Crystal  Symmetry  Case  lab value  Theory  Volume [Å³ per atom]
GeSc2Te4  I-4m2, no. 119  -  -  LDA  27.3
ordered Hf0.2Zr0.8N  Immm, no. 71  -  -  SevenNet-0 (machine-learned potential)  12.2
Cr2ZnNa2O6  Fdd2, no. 43  -  -  PBE+U  14.8
MgO  F-43m, no. 216  -  MgO (Fm-3m): volume = 9.35 Å³/atom (300 K, diffraction)  SevenNet-0 (machine-learned potential)  12.3
NbTaMgO6  P-42_1m, no. 113  -  -  SevenNet-l3i5+D3(BJ) (machine-learned potential)  11.6
InSb-I  -  -  volume = 33.85 Å³/atom (diffraction)  PBEsol  34.6
wadsleyite (Mg2SiO4)  -  +0.5% strain applied along the [001] axis  unstrained Mg2SiO4 (Imma): volume = 9.61 Å³/atom (diffraction)  PBEsol  9.7
In7Cu2Ag2Au  P2, no. 3  -3% biaxial strain parallel to (001)  -  PBEsol  19.4
Ni2Lu Laves phase  Fd-3m, no. 227  +1.6% strain applied along the [001] axis  unstrained Ni2Lu (Fd-3m): volume = 14.69 Å³/atom (diffraction)  PBE  14.9
RhTe  P6_3/mmc, no. 194  -  volume = 19.51 Å³/atom (diffraction)  r2SCAN  20.0
rock-salt MgSe  Fm-3m  +2.4% biaxial strain in the (111) plane  -  PBE  21.6
LiAl3  P63/mmc  -  -  PBE  16.4
MoNbSe3Te  P3m1, no. 156  -  -  LDA  21.0
Ni2RbCs2F9  P6_3/mmc, no. 194  -  -  PBE+U  18.3
AlCr2As  P2_1, no. 4  +3% biaxial strain parallel to (100)  -  PET-OMat-S (machine-learned potential)  14.5
SiGe  Cm  -  -  LDA  21.1
MnSe  P6_3/mmc, no. 194  -  MnSe (P63mc): volume = 24.70 Å³/atom (diffraction)  PBEsol  17.7
ZnMg6O7  R-3m, no. 166  +1% strain applied along the [11-20] axis  -  PBEsol  9.5
Cr3Ge  Pm-3m, no. 221  -  -  r2SCAN  12.0
TaNbBi2  Imm2  -  -  LAK  24.1
Ni3Al4  C2/m  -  -  PBEsol  12.4
Al2LuLaO6  Pm, no. 6  -  -  SevenNet-0+D3(BJ) (machine-learned potential)  12.1
zinc-blende InP  -  -1% strain applied along the [110] axis  unstrained InP (F-43m): volume = 25.03 Å³/atom (diffraction)  Vashishta (force field)  25.2
In6P5As  Cm, no. 8  -  -  GFN1-xTB (tight binding)  27.8
AlTiBi2O6  P4/mmm, no. 123  at p = 9 GPa  -  PBE+U  11.3
tetrataenite (NiFe)  -  +1% biaxial strain parallel to (001)  unstrained NiFe (P4/mmm): volume = 11.49 Å³/atom (diffraction)  PET-OMat-S (machine-learned potential)  11.3
Mg2SnSiN4  I-4  +3% biaxial strain in the (100) plane  -  PBEsol  12.5
PbSrSe2  R-3m, no. 166  -  -  PBE  30.8
TiSi  Cmmm, no. 65  -2.4% strain applied along the [001] axis  -  LDA  13.8
W2CTa  R-3m, no. 166  -  -  PBEsol  13.9
cubic perovskite SnPbO3  -  -  SnPbO3 (Fd-3m): volume = 15.39 Å³/atom (diffraction)  r2SCAN  13.6
ordered Sn0.25Ge0.75S0.5Se0.5  Pm, no. 6  +2.4% biaxial strain parallel to (001)  -  rVV10  25.4